HfS3 (P21/m), under uniaxial strain of -1.5% in the [100] direction; DFT (LDA); volume per atom: 18.7 Å^3/atom
AgBi (Pmma); rev-vdW-DF2; volume per atom: 24.7 Å^3/atom
C17H10N5O8Te4 (P-1); HSE06+D3(BJ) (remark: doubtful: the cell isn't fully relaxed); volume per atom: 12.8 Å^3/atom
Cu3SbTe4 (I-42m); PET-OMat-S (machine-learned potential); volume per atom: 28.6 Å^3/atom
ZrTaRu2 (P4/mmm), under uniaxial strain of +1.2% in the [100] direction; DFT-PBEsol; volume per atom: 16.2 Å^3/atom
C16H10ZnN4O2 (P-1), -2.4% uniaxial strain along [100]; HSE06+D3; volume per atom: 9.9 Å^3/atom
BiNSe2F6 (Cmmm); DFT (LDA) (remark: doubtful: it relaxed to a cell whose proportions differ from the given one's by over 8%); volume per atom: 15.8 Å^3/atom
rutile CrO2 (P42/mnm); DFT-PBEsol (remark: not the ground state); volume per atom: 9.3 Å^3/atom [experimental value: volume 9.50 Å³/atom (diffraction)]
Cr2AgN (Pmmn); PET-OMat-S (machine-learned potential) (remark: not the ground state); volume per atom: 12.3 Å^3/atom
CoPd4Ni2Cu (P4mm), -1% biaxial strain in the (001) plane; SevenNet-0 (machine-learned potential); volume per atom: 13.5 Å^3/atom
Rb3RhO4 (I4/mmm); PET-OMat-S (machine-learned potential); volume per atom: 20.9 Å^3/atom
SrCoNi3O8 (R-3m); hybrid DFT (HSE06); volume per atom: 12.2 Å^3/atom
Hf5Ge3 (P63/mcm), (0001)-plane biaxial strain: -1.5%; PET-OMat-S (machine-learned potential); volume per atom: 18.8 Å^3/atom
PuGa3 (Pm-3m); DFT-PBEsol; volume per atom: 18.4 Å^3/atom
LiO2 (Pnnm); DFT (LDA); volume per atom: 7.9 Å^3/atom [experimental value: volume 9.61 Å³/atom (diffraction)]
SrNbNO2 (Ima2), under 10 GPa pressure; DFT-PBEsol; volume per atom: 12.4 Å^3/atom
VRu4Ge3 (I4/mmm); SCAN; volume per atom: 13.3 Å^3/atom
Be5Fe (F-43m), under uniaxial strain of -3% in the [001] direction; PET-OMat-S (machine-learned potential); volume per atom: 8.2 Å^3/atom
Pb2MgGeS4 (Pmm2); DFT (LDA); volume per atom: 21.4 Å^3/atom
Fe5PtPdNi (Amm2), (001)-plane biaxial strain: +0.5%; MACE-MPA-0 (machine-learned potential); volume per atom: 13.0 Å^3/atom
Au2Cu (Fmmm), ordered, space group I4mm; PET-MAD-S 1.6 (machine-learned potential); volume per atom: 15.8 Å^3/atom
ordered Hf0.75Zr0.25Fe (P4/mmm); DFT (r2SCAN); volume per atom: 15.3 Å^3/atom
Mg2PtSn (Cmc21); MACE-MPA-0 (machine-learned potential); volume per atom: 20.4 Å^3/atom
B-Ta2O5 (C2/c); MACE-MPA-0 (machine-learned potential); volume per atom: 12.4 Å^3/atom [experimental value: Ta2O5 (Pmmm): volume 12.73 Å³/atom (diffraction)]
In2Al2PAs3 (Cmm2), (001)-plane biaxial strain: -3%; DFT (r2SCAN); volume per atom: 24.0 Å^3/atom
Ag3P11 (Cm), under 3 GPa pressure; revTPSS; volume per atom: 19.3 Å^3/atom [experimental value: Ag3P11 (Cm) at ambient pressure: volume 20.31 Å³/atom (diffraction)]
Fe8Hg (I4/mmm); PET-OMat-S (machine-learned potential); volume per atom: 12.7 Å^3/atom
Bi2TeO6 (Cmce), under 9 GPa pressure; DFT-PBEsol; volume per atom: 12.5 Å^3/atom
CsAg2OCl (P4/mmm); MACE-MPA-0 (machine-learned potential) (remark: doubtful: it relaxed to a cell whose proportions differ from the given one's by over 8%); volume per atom: 27.5 Å^3/atom
CdHg3ZnTe5 (R3m); DFT (LDA); volume per atom: 32.4 Å^3/atom
Sr4TaSbN2O6 (Amm2); SevenNet-0+D3(BJ) (machine-learned potential); volume per atom: 14.9 Å^3/atom
Zr2AgNi3In2 (P-4m2), under uniaxial strain of +3% in the [001] direction; PET-OMat-S (machine-learned potential); volume per atom: 16.8 Å^3/atom